* Co1 Ir2 Mn1 in P6$_{3}$/mmc: r2SCAN meta-GGA V/N 13.5 Å³/atom
* C2 Hf1 Zr3 in Cmmm: r2SCAN meta-GGA V/N 17.2 Å³/atom
* Ge5 Si1 Sn1 in I$\bar{4}$: r2SCAN meta-GGA V/N 23.9 Å³/atom
* Ba1 I6 Mg1 Na2 in P2$_{1}$: r2SCAN meta-GGA V/N 37.7 Å³/atom
* La3 Nb1 S5 in Amm2: r²SCAN+rVV10 V/N 22.8 Å³/atom
* O4 Pt1 Ti1 in P2$_{1}$/c, without spin polarization: r2SCAN meta-GGA V/N 10.7 Å³/atom
* O4 Sn1 V2 in P2$_{1}$/c: r²SCAN+U+rVV10 V/N 12.7 Å³/atom
* Fe1 O7 P2 in P2$_{1}$: r²SCAN+U V/N 13.6 Å³/atom
* Ge1 Nb3 V2 in C2: r2SCAN meta-GGA V/N 15.9 Å³/atom
* In1 La1 Ni1 O6 Ru1 in P$\bar{1}$: r²SCAN+U V/N 11.8 Å³/atom
* LiMnOs3 in P-1: r2SCAN meta-GGA V/N 14.5 Å³/atom
* Ge1 Mo1 O4 in P2$_{1}$3: r2SCAN meta-GGA V/N 16.0 Å³/atom
* Mo1 N4 Zn4 in P2$_{1}$/c: r2SCAN meta-GGA V/N 12.9 Å³/atom
* Hf2 O6 Pd1 in Pnma: r2SCAN meta-GGA V/N 11.2 Å³/atom
* CoC4 in P-3m1: r²SCAN+rVV10 V/N 9.0 Å³/atom
* Fe2 Pd1 S4 in Cm: r²SCAN+rVV10 V/N 16.2 Å³/atom
* Ni1 Sb1 Si2 in P$\bar{3}$: r²SCAN+rVV10 V/N 18.6 Å³/atom
* TiMn7Co16Si8 in Fm-3m: r2SCAN meta-GGA V/N 11.0 Å³/atom
* AIS in R$\bar{3}$m: r²SCANh V/N 19.9 Å³/atom [lab value: volume = 19.76 Å³/atom (diffraction)]
* Li5 N1 in C2/c: r2SCAN meta-GGA V/N 16.2 Å³/atom
* Au2 Ca1 Mo4 in P4mm: r2SCAN meta-GGA V/N 17.7 Å³/atom
* As2 Be2 Ca4 S3 in P$\bar{3}$m1: r²SCAN+rVV10 V/N 20.4 Å³/atom
* Sn2O in P42/mcm: r²SCAN+rVV10 V/N 20.4 Å³/atom
* O12 Sn1 Sr4 W2 in R$\bar{3}$: r2SCAN meta-GGA V/N 13.0 Å³/atom